hexagonal gallium nitride was studied in the RPA on the bulk modulus (on r²SCAN's orbitals), where its bulk modulus in the random-phase approximation equals 196 GPa. In experiments on it, the bulk modulus is 207 GPa (wurtzite, single crystal, X-ray diffraction). scheelite-type YVO4 in I41/a was studied in the RPA on the bulk modulus (on r²SCAN's orbitals), where its bulk modulus in the random-phase approximation equals 157 GPa. When it is measured, the bulk modulus is 138 GPa (powder, high-pressure XRD).